Simulation summary

At the r²SCAN level, NiAs-type NiSe (pressure: 5 GPa) (remark: without LO-TO splitting) shows a maximum zone-center phonon frequency (no LO-TO splitting) of 235 cm^-1. According to PET-OMat-S (machine-learned potential), CoPt3Ni2 [P2/m] (remark: without LO-TO splitting) has a maximum zone-center phonon frequency (no LO-TO splitting) of 237 cm^-1. At the PET-OMat-S (machine-learned potential) level, CoNiAl [Cm] (remark: without LO-TO splitting) shows a maximum zone-center phonon frequency (no LO-TO splitting) of 369 cm^-1. At the CHGNet 0.3.0 (machine-learned potential) level, HfV3O8 [Pmm2] (remark: without LO-TO splitting) shows a maximum zone-center phonon frequency (no LO-TO splitting) of 628 cm^-1. At the PBEsol level, Sr2HfTiO6 [Amm2] (remark: without LO-TO splitting) shows a maximum zone-center phonon frequency (no LO-TO splitting) of 782 cm^-1. According to rigid-ion Morse (force field), Ruddlesden-Popper Sr2TiO4 (pressure: 15 GPa) (remark: without LO-TO splitting) has a maximum zone-center phonon frequency (no LO-TO splitting) of 819 cm^-1. In experiments on Sr2TiO4 (I4/mmm) at ambient pressure, the highest zone-centre phonon is 578 cm⁻¹ (powder, Raman). At the rev-vdW-DF2 level, LiSbO2 [P4mm] (+1.6% uniaxial strain along [110]) (remark: without LO-TO splitting) shows a maximum zone-center phonon frequency (no LO-TO splitting) of 511 cm^-1. According to CHGNet 0.3.0 (machine-learned potential), B2 MgAu [Pm-3m] (remark: without LO-TO splitting) has a maximum zone-center phonon frequency (no LO-TO splitting) of 156 cm^-1. According to PBE, GaVC2 [R3m] (remark: without LO-TO splitting) has a maximum zone-center phonon frequency (no LO-TO splitting) of 778 cm^-1. At the PBEsol level, Na4Mg2SeS3 [Fmm2] (+4.5% uniaxial strain along [010], other dimensions held) (remark: without LO-TO splitting) shows a maximum zone-center phonon frequency (no LO-TO splitting) of 316 cm^-1. According to PBE, zinc-blende ZnO ([111] axis strained uniaxially by +1.6%) (remark: without LO-TO splitting) has a maximum zone-center phonon frequency (no LO-TO splitting) of 357 cm^-1. Experiment gives ZnO (P63mc) a highest zone-centre phonon of 552 cm⁻¹ (the silent B1 mode, at 10 K, by inelastic neutron scattering, on a single crystal). According to PBEsol, HgZn3Se2Te2 [Pmm2] ([100] axis strained uniaxially by +0.5%) (remark: without LO-TO splitting) has a maximum zone-center phonon frequency (no LO-TO splitting) of 209 cm^-1. At the PBE level, TlScTe2 [R-3m] (remark: without LO-TO splitting) shows a maximum zone-center phonon frequency (no LO-TO splitting) of 221 cm^-1. According to MACE-MPA-0 (machine-learned potential), L12 Ni3Ge [Pm-3m] (remark: without LO-TO splitting) has a maximum zone-center phonon frequency (no LO-TO splitting) of 256 cm^-1. At the PBEsol level, In2Al2AsSb3 [Pmm2] (remark: without LO-TO splitting) shows a maximum zone-center phonon frequency (no LO-TO splitting) of 322 cm^-1. At the PBEsol level, NbWAsP3 [Cm] (remark: without LO-TO splitting) shows a maximum zone-center phonon frequency (no LO-TO splitting) of 416 cm^-1. According to PBE, PbF2 [Fm-3m] (remark: without LO-TO splitting) has a maximum zone-center phonon frequency (no LO-TO splitting) of 237 cm^-1. Experiment gives it a highest zone-centre phonon of 257 cm⁻¹ (300 K, Raman scattering). At the PBE level, AlNbO4 [I41/a] (remark: without LO-TO splitting) shows a maximum zone-center phonon frequency (no LO-TO splitting) of 784 cm^-1. At the PET-OMAD-S (machine-learned potential) level, ScNbCS [R3m] (remark: without LO-TO splitting) shows a maximum zone-center phonon frequency (no LO-TO splitting) of 556 cm^-1. According to PBE, cubic BaF2 [Fm-3m] (remark: doubtful; without LO-TO splitting) has a maximum zone-center phonon frequency (no LO-TO splitting) of 243 cm^-1. When it is measured, the highest zone-centre phonon is 240.9 cm⁻¹ (fluorite, single crystal, 300 K, Raman spectroscopy). According to PBE, LiBGeO4 [I-4] (remark: without LO-TO splitting) has a maximum zone-center phonon frequency (no LO-TO splitting) of 890 cm^-1. According to GFN1-xTB (tight binding), InGa2As3 [I-4m2] (biaxial ε∥ = +1.2%, (001) plane) (remark: without LO-TO splitting) has a maximum zone-center phonon frequency (no LO-TO splitting) of 231 cm^-1. According to MEAM (force field), L10 CuNi ([100] axis strained uniaxially by +2%) (remark: without LO-TO splitting) has a maximum zone-center phonon frequency (no LO-TO splitting) of 275 cm^-1. At the PET-OMAD-S (machine-learned potential) level, wurtzite InSb (biaxial ε∥ = -2%, (0001) plane) (remark: without LO-TO splitting) shows a maximum zone-center phonon frequency (no LO-TO splitting) of 180 cm^-1. Measurements on unstrained InSb (F-43m) find a highest zone-centre phonon of 179.5 cm⁻¹ (300 K, THz-TDS and far-FTIR reflectivity). At the PBEsol level, Au3Sb [Pmm2] (remark: without LO-TO splitting) shows a maximum zone-center phonon frequency (no LO-TO splitting) of 136 cm^-1. At the MACE-MPA-0 (machine-learned potential) level, Zn4SnSiO8 [P2/m] (remark: without LO-TO splitting) shows a maximum zone-center phonon frequency (no LO-TO splitting) of 747 cm^-1. According to Stillinger-Weber (force field), Zn6S5Te [Cm] (remark: without LO-TO splitting) has a maximum zone-center phonon frequency (no LO-TO splitting) of 456 cm^-1. At the PET-OMat-S (machine-learned potential) level, As2Sb2S3Te3 [Cm] (remark: doubtful: it relaxed to a cell whose proportions differ from the given one's by over 8%; without LO-TO splitting) shows a maximum zone-center phonon frequency (no LO-TO splitting) of 301 cm^-1. According to MACE-MPA-0 (machine-learned potential), Cu2TeSe [P-6m2] (biaxial ε∥ = -3%, (0001) plane) (remark: doubtful: it relaxed to a cell whose proportions differ from the given one's by over 8%; without LO-TO splitting) has a maximum zone-center phonon frequency (no LO-TO splitting) of 139 cm^-1. At the GFN1-xTB (tight binding) level, BN [P-6m2] (+3% biaxial strain in the (0001) plane, other dimensions held) (remark: without LO-TO splitting) shows a maximum zone-center phonon frequency (no LO-TO splitting) of 1085 cm^-1. Experimentally, unstrained BN (hexagonal layered (h-BN), P63/mmc) has a highest zone-centre phonon of 1365 cm⁻¹ (powder, Raman spectroscopy). According to PBE, Li2TaNbS6 [R3] (remark: without LO-TO splitting) has a maximum zone-center phonon frequency (no LO-TO splitting) of 442 cm^-1. At the PET-OMat-S (machine-learned potential) level, Nb3MoO8 [Cmmm] (remark: without LO-TO splitting) shows a maximum zone-center phonon frequency (no LO-TO splitting) of 644 cm^-1.